DFT results

beta-PtO2 (Pnnm), Ge substituting for Pt, 1 in 8; DFT-PBEsol; calculated maximum bandgap in the neighbourhood of the Fermi energy: 0.653 eV; calculated electronic gap between occupied and empty levels: 0.653 eV [observed: PtO2 (P-3m1): band gap 1.3 eV (film, optical)]
PdNi3GeSi (P3m1), Zn substituting for Pd, 1 in 6; DFT-r2SCAN; density of states N(E) averaged over approximately EF ± 0.4 eV: 0.460 states/eV per atom
orthorhombic Ga2BN3 (Imm2), neutral Ga on the N site (next to 1 B), 30-atom cell; DFT-r2SCAN (remark: doubtful: the result may have an error that comes from the set-up or the analysis); mean radial shift ⟨Δr⟩ of the defect's first neighbours (negative if inward): 0.294 Å
YbNi2Si2 (I4/mmm), (100) surface, 7.8 Å film; DFT-PBEsol; E_vac − EF: 4.21 eV
IrAl3 (P63/mmc), Pb substituting for Al (3-fold site), 16.7% Pb; DFT-HSE06; density of states N(E) averaged over approximately EF ± 0.4 eV: 0.250 states/eV per atom
Zr3CoNi2Al3, (10-10) film, about 12 Å thick (on the ordered crystal's own axes), with Fe for the outermost Ni; DFT-PBEsol; E_vac − EF: 3.87 eV
Rh5CoAl4 (P4/mmm); DFT-PBEsol; density of states N(E) averaged over approximately EF ± 0.2 eV: 0.566 states/eV per atom; near-EF spin polarization: -64.95 %; isotropic shear modulus μ (Hill approximation): 107.1 GPa; Hill-averaged Young's modulus: 276.0 GPa; elastic stiffness c11: 338.6 GPa; elastic stiffness c12: 146.4 GPa
rhombohedral ScZn3InO6 (R3m); DD-RSH-CAM; calculated maximum bandgap in the neighbourhood of the Fermi energy: 4.496 eV; calculated electronic gap between occupied and empty levels: 4.496 eV